Crystal	Symmetry	System	Theory	Result	experimental value
C10H8Br2Fe	P21	at 3 GPa	HSE06+D3(BJ)	computed E<sub>g</sub> (direct) 4.947 eV	-
TlGeBiI<sub>6</sub>	P312, #149	-	B1WC	computed E<sub>g</sub> (direct) 2.588 eV	-
CS2	P42/mnm	at 4 GPa	GW (G0W0@r2SCAN)	computed E<sub>g</sub> (direct) 4.387 eV	-
Zn<sub>2</sub>CdSeTe<sub>2</sub>	P3m1, #156	[11-20] axis strained uniaxially by +1.5%	TASK	computed E<sub>g</sub> (direct) 1.358 eV	-
Na2AgBiS4	I-4	-	LAK	computed E<sub>g</sub> (direct) 0.959 eV	-
AlGaBP<sub>3</sub>	Imm2, #44	at the lattice parameters of InAlBP<sub>3</sub>	rSCAN	computed E<sub>g</sub> (direct) 1.331 eV	-
TiSn<sub>3</sub>SSe<sub>7</sub>	Cm, #8	-	r2SCANh	computed E<sub>g</sub> (direct) 1.167 eV	-
Al6 B1 N8 Y1	P3m1	-	HSE06	computed E<sub>g</sub> (direct) 3.800 eV; hole eff. mass (directional harmonic avg.) 1.163 m₀	-
cubic potassium metaniobate	-	at p = 12 GPa	DD-r2SCANH	computed E<sub>g</sub> (direct) 4.172 eV	-
B<sub>6</sub>As<sub>5</sub>Sb	Cm, #8	-1% equibiaxial strain in (001)	HSE06	computed E<sub>g</sub> (direct) 1.834 eV; strain energy per atom 2.968 meV per atom; average in-plane stress (tensile positive) -3.329 GPa	-
cotunnite-type cadmium difluoride	-	+1% equibiaxial strain in (010)	HSE06	computed E<sub>g</sub> (direct) 4.987 eV; strain energy per atom 0.858 meV per atom; average in-plane stress (tensile positive) 1.362 GPa	unstrained CdF2 (Fm-3m): smallest direct gap 8.4 eV
NaAlSiS4	I-4	-	rSCAN	computed E<sub>g</sub> (direct) 4.454 eV	-